Calculated properties

Compound; Symmetry; Theory; Result; measured
quadruple perovskite CaCu3Mn4O12; Im-3; r²SCAN+U shifted to the HSE06 gap; "direct absorption coefficient at 589 nm 0.10 per μm; η_max of an ideal 0.5 μm thick solar cell (direct transitions only) 9.8 %"; -
zirconium ruthenium boride Zr3RuB7; Cmcm; r2SCAN meta-GGA; heat of formation -0.86 eV atom⁻¹; -
MnP2O6; C2/c; r²SCAN+U; avg. spin mag. moment per Mn (own + induced) 5 Bohr magnetons; -
Ca-Mg-Ni compound Ca5MgNi4; C2/m; r2SCAN meta-GGA; "optical dielectric constant (real part, 633 nm) -4.3; absorptive part ε_2 of the complex permittivity for 633 nm light 12"; -
Zr-Co compound Zr2Co; Immm; r2SCAN meta-GGA; volume per atom 18.9 Å^3/atom; Zr2Co (I4/mcm): volume 18.62 Å³/atom (diffraction)
rhodium iridium telluride RhIrTe4; P2/m; r²SCAN+rVV10; heat of formation -0.37 eV atom⁻¹; -
Ca-Mg-Zn compound CaMg4Zn2; P42/mnm; r2SCAN meta-GGA; "spectral reflectance R(λ) at 450 nm 76 %; spectral reflectance R(λ) at 550 nm 80 %; spectral reflectance R(λ) at 633 nm 80 %; spectral reflectance R(λ) at 650 nm 81 %"; -
barium yttrium arsenide Ba3YAs3; P21/c; r²SCAN+rVV10; "mean net atomic charge of Ba from Bader analysis 1.33 e; mean net atomic charge of Y from Bader analysis 1.67 e; mean net atomic charge of As from Bader analysis -1.88 e"; -